Calculated properties

Crystal	Symmetry	Case	Functional	Remark	Result	expt.
rhombohedral YBiTe3	#160	ε_biax = +1.6% in the (0001) plane, all other strains zero	PBE+D3(BJ)	-	calculated E_gap 0.90 eV	-
Li8VO6	R-3	-1% biaxial strain in the (0001) plane	DFT-PBE	-	mean atomic volume 8.2 Å³/atom	-
MgLu2S4 thiospinel	-	initial space group Fd-3m	DFT-PBEsol	-	relative total energy (I41/amd phase taken as zero) 0.000 meV/atom	-
In3GaTe2Se2	F222	-2% uniaxial strain along [001]	WC	-	strain-induced change in total energy 1.556 meV/atom; axial stress under uniaxial loading (tensile positive) -0.928 GPa	-
Sc2Mo4Al3C3	Cmcm	+1.6% biaxial strain in the (001) plane	DFT-r2SCAN	-	near-Fermi-level density of states (DOS, window half-width ≈ 0.4 eV) 0.569 states/eV per atom	-
orthorhombic tridymite (SiO2)	#20	+0.8% strain applied along the [100] axis	non-SCC DFTB (tight binding)	without LO-TO splitting	ω_max(Γ) 1241 cm⁻¹	unstrained SiO2 (rutile (stishovite), P42/mnm): highest zone-centre phonon 967 cm⁻¹ (Raman scattering)
rock-salt InN	Fm-3m	-	DFT (LDA)	-	calculated E_gap 0.15 eV	InN (P63mc): band gap 0.7 eV (photoluminescence)
trigonal HfNbCrN3	#156	+1% strain applied along the [0001] axis	DFT-PBE	-	near-Fermi-level density of states (DOS, window half-width ≈ 0.2 eV) 0.337 states/eV per atom; spin polarisation of the electronic states near the Fermi level -6.48 %; maximum local spin moment 2.326 μ_B	-
tetragonal HfZr2Ti2N5	#139	-1.2% biaxial strain parallel to (110)	revPBE	-	near-Fermi-level density of states (DOS, window half-width ≈ 0.2 eV) 0.402 states/eV per atom	-
rhombohedral Hg2AsI	#160	-	DFT-PBEsol	-	near-Fermi-level density of states (DOS, window half-width ≈ 0.2 eV) 0.094 states/eV per atom	-
tetragonal In2AsSb	#115	-	PET-MAD-S 1.6 (machine-learned potential)	-	single-crystal elastic constant C44 29.76 GPa; Poisson's ratio (Voigt–Reuss–Hill average) 0.305; calculated Vickers hardness (empirical relation) 3.310 GPa; polycrystalline longitudinal sound velocity 3.731 km s⁻¹; transverse acoustic velocity vT in polycrystalline form 1.977 km s⁻¹; elastic Debye temperature θD 208.2 K	-
orthorhombic ZnInMnO4	#74	-	PBE+U	-	net magnetization 0.00 μB per atom	-
rhombohedral Bi2RuFeO6	#146	-	DFT-PBE	-	near-Fermi-level density of states (DOS, window half-width ≈ 0.2 eV) 0.578 states/eV per atom; spin polarisation of the electronic states near the Fermi level -23.90 %; maximum local spin moment 3.756 μ_B	-
trigonal InBN2	#156	-	optB88-vdW	-	mean atomic volume 10.9 Å³/atom	-
WMoS4	R3m	-	PBE+D3(BJ)	-	heat of formation -0.98 eV per atom	-
CaCl2-type PtO2	-	-	HSE06@PBE	-	calculated smallest direct gap 1.908 eV	-
tetragonal CsInZr2O6	#123	-	HSE06@PBE	-	calculated E_gap 1.22 eV	-
tetragonal MnFeCo3Ni3	#115	-	DFT-PBEsol	-	a-axis length 3.510 Å; unit cell dimension c 6.883 Å; density ρ 9.077 g cm⁻³; ⟨dNN⟩ 2.445 Å; d_min(Fe–first shell) 2.431 Å; longest Fe bond length in the first coordination shell 2.482 Å	-
Sr2ZrRuO6	I4/m	+1.5% uniaxial strain along [100]	DFT-PBEsol	-	net magnetization 0.20 μB per atom	-
tetragonal KScBiTaO6	#99	-	DFT-PBE	-	mean atomic volume 16.2 Å³/atom	-
Ge3SiO8	Immm	-	rigid-ion Morse (force field)	-	mean atomic volume 9.1 Å³/atom	-
rhombohedral K5CuSb2	#166	-	vdW-DF-cx	-	electron effective mass m* 0.20 m_0	-
tetragonal GeSiS4	#82	-	MACE-MPA-0 (machine-learned potential)	-	Hill-averaged shear modulus GH 15.55 GPa; Hill-averaged Young's modulus 38.06 GPa; single-crystal elastic constant C11 44.15 GPa; single-crystal elastic constant C12 -0.38 GPa; single-crystal elastic constant C13 20.87 GPa; single-crystal elastic constant C33 46.03 GPa	-
orthorhombic W2MoSi6	#21	+1% biaxial strain parallel to (001)	PBE0	-	calculated smallest direct gap 1.585 eV	-